Calculated properties

At the SevenNet-l3i5 (machine-learned potential) level, PdAs2S6 (C2/m) (remark: doubtful: it includes the strain energy of another functional's geometry) shows a formation energy from the elements of 0.0 eV atom⁻¹.

According to MACE-MPA-0+D3(BJ) (machine-learned potential), trigonal Hg3SeTe5Zn3 (P3m1, trigonal) has a formation energy from the elements of -0.2 eV atom⁻¹.

According to DFT (PBE), PdVGeSi (Pm) (remark: doubtful: it includes the strain energy of another functional's geometry) has a formation energy from the elements of -0.3 eV atom⁻¹.

According to RPBE, monoclinic Co2GePd2Si3 (Pm, monoclinic) has a formation energy from the elements of -0.4 eV atom⁻¹.

According to PET-OMAD-S (machine-learned potential), orthorhombic GaMg6Sb (Pmm2, orthorhombic) has a formation energy from the elements of -0.1 eV atom⁻¹.

According to vdW-DF-cx, Al8As5Sb3 (Cm) has a formation energy from the elements of -0.3 eV atom⁻¹.

According to DFT-LDA, Cd2Zn2S3Se (P3m1) (remark: doubtful: it includes the strain energy of another functional's geometry) has a formation energy from the elements of -0.7 eV atom⁻¹.

At the rev-vdW-DF2 level, rhombohedral C4GeSi3Sn2 (R3m, rhombohedral) shows a formation energy from the elements of 0.2 eV atom⁻¹.

According to DFT (PBE), monoclinic AuCu5Sn6 (C2/m, monoclinic) has a formation energy from the elements of 0.0 eV atom⁻¹.

At the DFT (PBEsol) level, Ge3Si3N8 (C2) shows a formation energy from the elements of -0.7 eV atom⁻¹.

At the MACE-MPA-0+D3(BJ) (machine-learned potential) level, rhombohedral B2GaLaO6 (R3, rhombohedral) shows a formation energy from the elements of -2.8 eV atom⁻¹.

According to DFT (r2SCAN), orthorhombic HfO8Ti2Zr (C222, orthorhombic) (remark: doubtful: it includes the strain energy of another functional's geometry) has a formation energy from the elements of -3.6 eV atom⁻¹.

At the LAK level, cubic FeO6Sr2Ti (Fm-3m, cubic) (remark: doubtful) shows a formation energy from the elements of -2.9 eV atom⁻¹.

At the DFT (PBEsol) level, AlSb (Cmcm) shows a formation energy from the elements of 0.0 eV atom⁻¹. In the lab, AlSb (F-43m) shows a formation enthalpy of -50.2 kJ/mol.

At the DFT (PBEsol) level, monoclinic GeLi4Mg2O8Si (Pm, monoclinic) shows a formation energy from the elements of -2.4 eV atom⁻¹.

At the DFT (PBE) level, LiNiO2 (P4/mmm) shows a formation energy from the elements of -1.1 eV atom⁻¹. Experimentally, LiNiO2 (R-3m) has a formation enthalpy of -593.2 kJ/mol (powder, 298 K, high-temperature oxide melt drop solution calorimetry).

According to revPBE+D3(BJ), rhombohedral Hg3Pb5S4Se4 (R3m, rhombohedral) has a formation energy from the elements of -0.3 eV atom⁻¹.

At the optB88-vdW level, hexagonal MoSeTe (P-6m2, hexagonal) (P-6m2 ordering, 7% unlike pairs) (remark: doubtful: it includes the strain energy of another functional's geometry) shows a formation energy from the elements of -0.4 eV atom⁻¹.

At the DFT (PBEsol) level, zinc blende ZnS (remark: doubtful: it includes the strain energy of another functional's geometry) shows a formation energy from the elements of -0.8 eV atom⁻¹. Experiment gives it a formation enthalpy of -206 kJ/mol (sphalerite, 298 K).

According to DFT (r2SCAN), trigonal AuCoSn2 (P3m1, trigonal) has a formation energy from the elements of 0.0 eV atom⁻¹.

At the AM05 level, thortveitite-type indium pyrosilicate shows a formation energy from the elements of -2.2 eV atom⁻¹.

According to DFT (r2SCAN), tetragonal Ca3Ru2O7 (bilayer calcium ruthenate) (I4/mmm, tetragonal) (remark: doubtful: it includes the strain energy of another functional's geometry) has a formation energy from the elements of -2.2 eV atom⁻¹.

At the WC level, monoclinic AlGaO6Sc2 (Cm, monoclinic) (remark: doubtful: it includes the strain energy of another functional's geometry) shows a formation energy from the elements of -3.1 eV atom⁻¹.

At the PBE+D3(BJ) level, a sheet of Al4Se3S (remark: doubtful: it includes the strain energy of another functional's geometry) shows a formation energy from the elements of -0.7 eV atom⁻¹.